Computed values

HSE06@PBE predicts that hexagonal LiO has a computed E_gap of 4.4 eV. Experimentally, it has an optical gap of 3.0 eV (powder, 295 K, UV/Vis diffuse reflectance).

SCAN gives δ-WN (P-6m2) (+1% biaxial strain in the (0001) plane) a computed E_gap of 0.0 eV.

PBE+SOC gives Li3Mg (Fm-3m) a computed E_gap of 0.0 eV.

r2SCAN+SOC gives ThB6 (Pm-3m) (-1.6% biaxial strain in the (001) plane) a computed E_gap of 0.0 eV. In experiments on unstrained ThB6 (CaB6 type, Pm-3m), the band gap is 0 eV (a metal, no gap).

PBEsol predicts that Ba2LaNbO6 (C2/m) (+2% biaxial strain in the (100) plane) has a computed E_gap of 2.9 eV.

revPBE+D3(BJ) predicts that a 2D slab of AuBr has a computed E_gap of 1.9 eV.

LDA gives WVN2 (Pmm2) a computed E_gap of 0.0 eV.

r2SCAN gives Ru9Rh (P-6m2) (+1.2% biaxial strain in the (0001) plane) a computed E_gap of 0.0 eV.

r2SCAN predicts that InGaN2 (Cm) (+1.5% uniaxial strain along [010]) has a computed E_gap of 0.7 eV. In the lab, In0.5Ga0.5N (alloy, wurtzite, P63mc) shows a band gap of 1.75 eV (film, 295 K, optical absorption).

r2SCAN gives ZrSi2CGe2 (Cm) a computed E_gap of 0.0 eV.

PBEsol predicts that Mn2PtGa (Pmmm) (+2% uniaxial strain along [010]) has a computed E_gap of 0.0 eV.

PBEsol predicts that ZrWS2Se2 (Pm) has a computed E_gap of 0.0 eV.

HSE06 predicts that a 2D slab of ZrSn3S8 (+1.2% biaxial strain in its plane) has a computed E_gap of 1.7 eV.

PBE predicts that In2GaPAs2 (Cm) (-0.5% uniaxial strain along [001]) has a computed E_gap of 0.2 eV.

HSE06@PBE gives In5AlP4As2 (Cm) a computed E_gap of 1.2 eV.

PBEsol gives ScAl2BN4 (P3m1) (on the lattice of GaAl2BN4) a computed E_gap of 2.3 eV.